Simulation summary

Compound	Space group	lab value	Theory	Volume [Å³ per atom]
bismuth vanadate (BiVO₄)	#63	BiVO4 (Pbcn): volume 13.44 Å³/atom (diffraction)	PBE	17
EuIn₂IrLi₂	#63	-	r2SCAN	24
F₄HgRb	#65	-	r2SCAN	18
Cs2Cr2Br5Cl	Cmmm	-	r2SCAN+U+rVV10	30
CsH3IF3	R3	-	PBE	26
YSI	Pmmn	-	r2SCAN+rVV10	34
chalcopyrite silver indium sulfide	#122	volume 24.16 Å³/atom (diffraction)	PBE	25
Co₆La₂Mn	#141	-	PBE	15
PrMn2SiC	Cmcm	-	PBE	15
CrF₆PdTl	#47	-	r2SCAN+U	15
Mn5FeSi2	P4/mmm	-	r2SCAN	12
YScNi2P2	Pmn21	-	r2SCAN	15